Calculated properties

* hexagonal La₂O₂S (P-3m1), at p = 6 GPa: PBE calculated E_gap 3.19 eV
* TiNbC (R3m): optB88-vdW (remark: doubtful: it includes the strain energy of another functional's geometry) formation enthalpy -0.63 eV per atom
* Na2LiF3 (Immm): PBEsol (remark: doubtful: the cell and its end members may not have kept one structure) energy relative to the composition-weighted average of LiF and NaF in their Fm-3m forms 43.60 meV atom⁻¹
* A15 Ta₃Au: PET-OMAD-S (machine-learned potential) modulus of rigidity (Hill average) 67.88 GPa, Young's modulus (Voigt–Reuss–Hill average) 182.4 GPa, elastic stiffness coefficient c11 357.2 GPa, elastic stiffness coefficient c12 113.6 GPa, elastic stiffness coefficient c44 44.92 GPa, ν_H 0.344
* MgZn2O3 (I-4m2): PET-MAD-S 1.6 (machine-learned potential) mean atomic volume 11.8 A^3/atom
* MoSi2-type Ti2Pd (I4/mmm), -0.75% biaxial strain in the (001) plane: PBEsol mean atomic volume 15.5 A^3/atom [lab value: unstrained Ti2Pd (I4/mmm): volume = 16.00 Å³/atom (diffraction)]
* ordered AlSb₀.₂₅As₀.₇₅ (P-43m): PET-OMAD-S (machine-learned potential) B_0 62 GPa
* TiWVC (P6₃mc): PBEsol lowest zone-center optical phonon frequency (negative if imaginary) -81.61 cm^-1
* antifluorite Na2S (Fm-3m): PBE modulus of rigidity (Hill average) 18.17 GPa, Young's modulus (Voigt–Reuss–Hill average) 44.90 GPa, elastic stiffness coefficient c11 54.22 GPa, elastic stiffness coefficient c12 15.32 GPa, elastic stiffness coefficient c44 17.36 GPa, maximum phonon frequency at Γ (simulation cell) 241.1 cm^-1 [lab value: C11 = 81.4 GPa (antifluorite), C12 = 33.4 GPa (antifluorite), C44 = 21.3 GPa (antifluorite)]
* 3C-SiC (F-43m), +4.5% biaxial strain in the (110) plane: PBEsol B_0 159 GPa [lab value: unstrained SiC (β (cubic), F-43m): bulk modulus = 224 GPa]
* FeSeS (P2/m), SL with (m, n) = (1, 1): PBEsol mean atomic volume 14.6 A^3/atom
* α-Al, at p = 5 GPa: PBEsol elastic stiffness coefficient c44 50.86 GPa, ν_H 0.312, longitudinal sound speed in the polycrystalline material 7.494 km s⁻¹, shear sound speed (polycrystalline) 3.918 km s⁻¹, Θ_D (elastic) 525.5 K [lab value: Al (Fm-3m) at ambient pressure: C44 = 28 GPa (single crystal, 300 K), Poisson's ratio = 0.355 (polycrystal, rolled), longitudinal speed of sound = 6.42 km/s (approximate), transverse speed of sound = 3111 m/s, or 3.111 km/s (293 K), Debye temperature = 428 K (compiled low-temperature limit)]
* nickeline (NiAs) (P63/mmc), -1.5% uniaxial strain along [0001]: CHGNet 0.3.0 (machine-learned potential) (remark: without LO-TO splitting) highest optical phonon frequency at Γ 200 cm^-1
* TiTaCo6 (P-6m2): r²SCAN lowest zone-center optical phonon frequency (negative if imaginary) 126.0 cm^-1
* CuAl2-type AgIn₂: MACE-MPA-0 (machine-learned potential) (remark: without LO-TO splitting) highest optical phonon frequency at Γ 154 cm^-1
* Zr₂ScB₆ (R-3m): PBE (remark: doubtful: it includes the strain energy of another functional's geometry) energy relative to the composition-weighted average of ZrB₂ and ScB₂ in their P6/mmm forms -9.638 meV atom⁻¹
* MoRuSi (F-43m): LDA formation enthalpy -0.24 eV per atom
* ZnGeN₂ (R-3m): PBE formation enthalpy 0.25 eV per atom
* MgZnSSe (P3m1), -1.5% biaxial (0001) strain at constant perpendicular cell length: PET-OMat-S (machine-learned potential) energy difference ΔE with respect to the unstrained lattice 4.129 meV atom⁻¹, half-trace of the in-plane stress tensor (compression negative) -1.954 GPa
* NaN₃ (R-3m), +1.6% biaxial (0001) strain at constant perpendicular cell length: r²SCAN energy difference ΔE with respect to the unstrained lattice 0.552 meV atom⁻¹, half-trace of the in-plane stress tensor (compression negative) 0.764 GPa
* CsCl-type ScMg: rVV10 D(E) averaged from about 0.2 eV below to about 0.2 eV above E_F 1.232 states/eV per atom, average electron speed at the Fermi level 3.073 10⁵ m/s, direction-averaged Drude plasma frequency 4.255 eV, direction-averaged ρλ 10.04 10⁻¹⁶ Ω m²
* MgZnO2 (Cm): PBEsol calculated E_gap 1.87 eV [lab value: MgZnO2 (alloy, P63mc): band gap = 4.5 eV (film)]
* SrMg2Sb2 (P-3m1): PBEsol elastic stiffness coefficient c13 22.54 GPa, elastic stiffness coefficient c33 67.38 GPa, elastic stiffness coefficient c44 29.55 GPa, ν_H 0.229, longitudinal sound speed in the polycrystalline material 4.252 km s⁻¹, shear sound speed (polycrystalline) 2.521 km s⁻¹
* Al2CGe (P63/mmc): PBEsol (remark: doubtful) D(E) averaged from about 0.2 eV below to about 0.2 eV above E_F 0.114 states/eV per atom